{"formula": "SrPH", "sg": "R3m", "xc": "HSE06+D3", "volume per atom [Å3/atom]": 19.7}
{"formula": "SnCdCu2SeS3", "sg": "Cm", "xc": "HSE06", "Δn at 248 nm (HSE06 bands)": 0.121, "248 nm refractive index calculated with the HSE06 hybrid functional": 2.90}
{"formula": "ScZrN2", "sg": "P4/mmm", "case": "spin-orbit: if heavy", "xc": "linear response in r2SCAN", "dimensionless e-ph coupling constant": 0.42}
{"formula": "Ag2S", "sg": "P212121", "case": "(110) facet", "xc": "r2SCAN", "specific surface energy [J/m^2]": 0.37}
{"formula": "BaSr4Ti5O15", "sg": "P4/mmm", "xc": "HSE06", "calculated VBM–CBM gap [eV]": 3.32, "measured": "Ba0.2Sr0.8TiO3 (alloy, Pm-3m): smallest direct gap = 3.63 eV (film, optical transmission)"}
{"formula": "PtCa2N2", "sg": "I4/mmm", "xc": "r2SCAN", "volume per atom [Å3/atom]": 16.1}
{"formula": "MnRhGe4", "sg": "I4/mcm", "xc": "r2SCAN", "incompressibility [GPa]": 100}
{"formula": "GaPrSi", "sg": "Cmcm", "xc": "r2SCAN, with independent particles", "imaginary refractive index k of the film at 193 nm": 2.09, "n_film(193 nm)": 1.16, "film thickness required to reach an optical density of 3 at 193 nm [nm]": 53}
{"formula": "TlZnGaO4", "sg": "R3m", "case": "(11-20) surface", "xc": "r2SCAN", "specific surface energy [J/m^2]": 0.97}
{"formula": "GdTlK2I6", "sg": "C2", "xc": "r2SCAN+rVV10", "remark": "without LO-TO splitting", "highest optical phonon frequency at Γ [cm^-1]": 130}
{"formula": "CrGaTeO6", "sg": "P42nm", "case": "temperature: 300, mass of: Cr, mass: 103.0", "xc": "Boltzmann equation in r2SCAN+U, with Cr's mass set to 103", "remark": "without scattering by spins", "κ_l,avg (300 K, BTE, r2SCAN+U, mass of one element modified) [W/mK]": 30.84, "lattice thermal conductivity along the most conductive direction at 300 K from the Boltzmann transport equation (r2SCAN+U, atomic mass of one element changed) [W/mK]": 36.65, "κ_lat along the lowest-conductivity axis (T = 300 K, BTE, r²SCAN+U, mass of one atomic species changed) [W/mK]": 27.94, "κ_L,max/κ_L,min at 300 K with the mass of one element modified (r²SCAN+U, BTE)": 1.31, "average κ_L without isotope scattering at 300 K (r2SCAN+U BTE, one element's mass changed) [W/mK]": 31.76, "lattice thermal conductivity along the a axis at 300 K from the Boltzmann transport equation using r²SCAN+U, with the mass of one element altered [W/mK]": 27.94}
{"formula": "SrSmCoO4", "sg": "I4mm", "case": "(110) surface, no spin", "xc": "r2SCAN", "remark": "4f levels left out", "ionization potential (IP) [eV]": 4.76}
{"formula": "SmBS3", "sg": "Pna21", "xc": "HSE06", "remark": "4f levels left out", "calculated VBM–CBM gap [eV]": 3.32}
{"formula": "Ta3Ru4Cu", "sg": "Im-3m", "case": "spin-orbit: if heavy", "xc": "Eliashberg theory (on r2SCAN's linear response, with PBEsol's spin-orbit correction)", "superconducting critical temperature T_c from the isotropic Eliashberg equations [K]": 0.0, "anisotropic Eliashberg Tc with the r2SCAN functional (incl. SOC correction, if any) [K]": 0.2, "dimensionless e-ph coupling constant": 0.24, "logarithmic average phonon frequency ω_log in r2SCAN, including any spin-orbit correction [meV]": 17.5, "Sommerfeld coefficient γ (r2SCAN, SOC-corrected where applicable) [mJ/(mol K²)]": 9.05, "λ_ep⟨(ħω)²⟩ in r²SCAN, including any correction for spin–orbit coupling [meV²]": 89}
{"formula": "RaScBO3F2", "sg": "P-62c", "case": "(11-24) facet", "xc": "r2SCAN", "remark": "perhaps lowered by a distortion", "specific surface energy [J/m^2]": 0.67}
{"formula": "CdCa3O4", "sg": "Pmmn", "xc": "r2SCAN", "max. principal κ_L (300 K, BTE, r2SCAN) [W/mK]": 24.60}